AgCu2PS4 (space group No. 31), F_S, at (0.22, 0.66, 0.63) on the 4b Wyckoff position
functional: HSE06
transition level above valence band (+1/-1): 1.36 eV
transition level below conduction band (+1/-1): 1.06 eV

CaScO(AsO4) (space group No. 15), (100)-oriented surface, terminated by O over O and CaScOAs
functional: r2SCAN
outer atoms move out from slab middle (O): -0.02 Å

EuCuO2 (0001) (space group No. 166), terminated by a half-occupied layer of Cu over O
functional: r2SCAN
moment within spheres of topmost atoms (Eu): 6.13 μB

SrSi0.625Ge0.375O3 (space group No. 15), random mixed crystal
functional: r2SCAN
formation energy: -2.98 eV per atom

La2Mg4CoCu (100) (space group No. 38), terminated by a half-occupied layer of LaCo over Mg
functional: r2SCAN
work function: 2.65 eV

eta-carbide-type Ti4Ni2O (100), terminated by Ti2O2 over 2 Ni
functional: r2SCAN
work function: 3.40 eV

paolovite (Pd2Sn), (101)-oriented surface, terminated by Sn over Pd and 2 Pd
functional: r2SCAN
tensile surface stress averaged over directions: 2.3 N/m

BaAg2S2 (space group No. 164)
functional: r2SCAN
energy above hull: 26 meV/atom
cohesive energy: 3.79 eV/atom
density: 5.75 g/cm³

WMoFeB2 (space group Imm2), (112) surface, ending in B over W
functional: r2SCAN
work function: 4.90 eV

AgCu2TaSe4 (space group No. 111), V_Se, at the defect's most favorable μ limit
functional: r2SCAN+rVV10 with HSE06 band edges
formation energy with Fermi level at valence band top (charge +1): 2.95 eV
formation energy with Fermi level at valence band top (charge 0): 3.00 eV
formation energy with Fermi level at valence band top (charge -1): 4.89 eV
formation energy with Fermi level at valence band top (charge -2): 7.43 eV

Sr1.875Ca1.125SiO (space group No. 62), random mixed crystal
functional: HSE06
computed band gap: 0.62 eV

Ca3Ni7B2 (01-12) (space group No. 166), terminated by a half-occupied layer of Ni over Ca
functional: r2SCAN
work function: 3.33 eV

BaAu2SnS4 (space group No. 20), F_S, 8c position, (x, y, z) = (0.22, 0.32, 0.01), growth chemical potentials minimizing the defect's E_form
functional: r2SCAN+rVV10 with HSE06 band edges
remark: further charges may be stable
formation energy with Fermi level in mid gap: 2.23 eV

La2TiVN5 (010) (space group No. 36), terminated by a half-occupied layer of N over N
functional: r2SCAN
outer atoms move out from slab middle (N): -0.26 Å

diiridium trisulfide (space group No. 60), O_S, 4c position, (x, y, z) = (0, 0.55, 0.25), growth chemical potentials minimizing the defect's E_form
functional: r2SCAN with HSE06 band edges
formation energy with Fermi level in mid gap: 0.83 eV

Ba2CuGe (space group No. 160)
functional: r2SCAN+rVV10
nearest neighbours (Cu–Ge): 2.57 Å
nearest neighbours (Ba–Cu): 3.31 Å
nearest neighbours (Ba–Ge): 3.31 Å

Ca3Ga2P4 (space group C2/c), C on P's site, site 8f at 0.15 0.09 0.94, in the growth that favours it most
functional: r2SCAN with HSE06 band edges
formation energy with Fermi level in mid gap: 1.97 eV

Ti6Ni16Si7 (space group Fm-3m), dilute Sc solute
functional: r2SCAN
remark: it replaces Ti; with a chemical potential of -1.59 eV for the replaced atom
heat of solution from its element: -1.75 eV

Heusler Ni2HfSn (100), terminated by HfSn over 2 Ni
functional: r2SCAN
work function: 3.64 eV

Pb2Ti3O8 (space group No. 12), O_i, at the defect's most favorable μ limit
functional: r2SCAN+rVV10 with HSE06 band edges
remark: further charges may be stable
formation energy with Fermi level in mid gap: 0.90 eV

ε-titanium(II) oxide
functional: r2SCAN
formation energy: -2.80 eV per atom
expt.: TiO (cubic, Fm-3m): formation enthalpy -519.7 kJ/mol, or -2.693 eV/atom (298 K)

CdZnS2 (space group No. 115), Al_Zn
functional: r2SCAN with HSE06 band edges
transition level above valence band (+1/0): 2.51 eV
transition level below conduction band (+1/0): 0.03 eV

MgBeSi2P4 (101) (space group No. 82), terminated by P over Be, from the bulk band edges
functional: r2SCAN
electron affinity: 4.54 eV

Fe2MoAl (111) (space group No. 225), terminated by a half-occupied layer of Al over Fe
functional: r2SCAN
tensile surface stress averaged over directions: 1.5 N/m

AgGaGeS4 (space group I-4), Al on Ge's site
functional: r2SCAN with HSE06 band edges
remark: further charges may be stable
transition level above valence band (0/-1): 0.61 eV
transition level below conduction band (0/-1): 2.46 eV

Sc6Al2O (space group Fm-3m), (110) surface, ending in 3 Sc (out of 4 Sc) over Sc2Al2O
functional: r2SCAN
work function: 2.98 eV

Zr2SbP (0001) (space group No. 194), terminated by a half-occupied layer of Sb over Zr
functional: r2SCAN
work function: 5.20 eV

CrAs (space group P63/mmc)
functional: r2SCAN
volume: 16.7 Å³ per atom
expt.: CrAs (Pnma): volume 15.57 Å³/atom (diffraction)

A15 Nb3Ga (110), terminated by a half-occupied layer of Ga over Nb
functional: r2SCAN
surface energy: 2.25 J/m²

Ge4SeS3 (space group Pm), (001) surface, ending in S over Ge, Ge and Se, from the bulk band edges
functional: r2SCAN+rVV10
ionization energy: 5.16 eV

NiW0.125Mo0.875O4 (space group No. 13), random mixed crystal
functional: r2SCAN+U
formation energy: -1.77 eV per atom

BaMg3(CO3)4 (space group No. 155), Li_Mg
functional: r2SCAN with HSE06 band edges
remark: further charges may be stable
zero phonon line (electron capture at charge 0): 4.85 eV
relaxation energy (electron capture at charge 0): 1.50 eV
mean phonon energy (electron capture at charge 0): 95 meV
lower bound on the Huang Rhys factor (electron capture at charge 0): 15.9
classical barrier to nonradiative capture (electron capture at charge 0): 1.86 eV
emission peak if radiative (electron capture at charge 0): 3.34 eV